Calculated properties

Mg3ZnGa2 [Ibam]; DFT (r2SCAN); ratio of absorption cross-section to particle volume for a small sphere suspended in water at wavelengths of 400 to 700 nm 6.6 μm²/μm³; ratio of absorption cross-section to particle volume for a small sphere suspended in water at wavelengths of 700 to 1350 nm 4.3 μm²/μm³
NdPdTl [P-62m]; DFT (r2SCAN); lightness (L*) 77; CIELAB red-green coordinate a* 5; CIELAB b* (+ yellow, − blue) 1; metric chroma C*_ab 5
Mg4IrSn [P-1]; DFT (r2SCAN); compression modulus 41 GPa
RbNiVO4 [R-3]; hybrid DFT (HSE06); calculated minimum direct band gap 4.17 eV
C4H6S3 [P21/c]; r2SCAN+rVV10; cell volume per atom 11.9 Å3/atom; vs experiment: volume = 12.31 Å³/atom (150 K, diffraction)
Sr2AuZn4Ga3 [P-4m2]; DFT (r2SCAN); E_form -0.42 eV atom⁻¹
Ca2Rh4InAs3 [P-4m2]; DFT (r2SCAN); DOS at E_F 0.38 per eV per atom
Rb3Y3PuO8 [R-3m]; DFT (r2SCAN); density-of-states mass of conduction electrons 8.1 m_0; 300 K effective density of conduction-band states N_C 5.8e+20 cm^-3; energy separation to the next conduction band of the same spin 0.04 eV; E_CBM(opposite spin) − E_CBM 1.01 eV; hole effective mass 7.1 m_0; m_dh* 5.3 m_0
Ti2CrMnIr2Al2 [P-4m2]; DFT (r2SCAN); mean local plus induced spin moment per Cr atom 3.31 μ_B
C13H14O3S2 [P21]; r2SCAN+rVV10; b-axis electron effective mass 5.6 m_0; effective electron mass at 4° to the ab-plane normal 18 m_0
Gd3ReO7 [Cmcm]; DFT (r2SCAN); mean local plus induced spin moment per Re atom 2 μ_B
Li3As11 [Cm]; r2SCAN shifted to the HSE06 gap; static index of refraction (electronic only) 2.95; high-frequency dielectric constant 8.71; index of refraction at 589 nm 3.51; static electronic birefringence 0.035; optical birefringence at 589 nm 0.142; lowest photon energy with direct absorption coefficient α_dir ≥ 1 μm⁻¹ 1.89 eV
CaBi2TiO6 [R3]; r2SCAN + SOC; r2SCAN-calculated gap including spin-orbit effects 2.82 eV
Sc3NiAl3Ge2 [P-62m]; DFT (r2SCAN); real part of the dielectric constant at a wavelength of 633 nm 6.6; absorptive part ε_2 of the complex permittivity for 633 nm light 21
SrH2Cl2 [C2/m]; r2SCAN+rVV10; calculated minimum direct band gap 6.59 eV
HfTi2AlN [Cmcm]; DFT (r2SCAN); per-atom electron population of the occupied Hf(5d) states 2.9; centroid of the occupied Hf 5d PDOS (E_F = 0) -2.36 eV; per-atom electron population of the occupied Ti(3d) states 2.8; centroid of the occupied Ti 3d PDOS (E_F = 0) -1.84 eV; per-atom electron population of the occupied Al(3p) states 2.5; centroid of the occupied Al 3p PDOS (E_F = 0) -2.39 eV